First-principles data

We ran Stillinger-Weber (force field) on CdHgZn2Se2Te2 (space group No. 25) (1/1 superlattice) and found that its K0 is 55 GPa.
We ran GGA-PBE on CrSiMo2N4 (space group P-6m2) (1 + 1 superlattice) and found that its computed energy band gap is 0.00 eV.
We ran GGA-PBE on NaAgAuAs (space group No. 12) (2/2 superlattice) and found that its D_calc is 7.958 g/cm³, its average distance from each atom to its closest neighbor is 2.671 Å, its lattice parameter a is 6.617 Å, its b-axis length is 8.532 Å, its length of lattice vector c is 11.91 Å and its β (conventional cell) is 90.19 degrees.
We ran GGA-PBEsol on lithium magnesium germanate (Li2MgGeO4) (space group No. 12) and found that its computed energy band gap is 3.51 eV. In experiments on Li2MgGeO4 (orthorhombic Pmn2_1, Pmn21), the band gap is 5.47 eV (powder, 300 K, diffuse reflectance spectroscopy).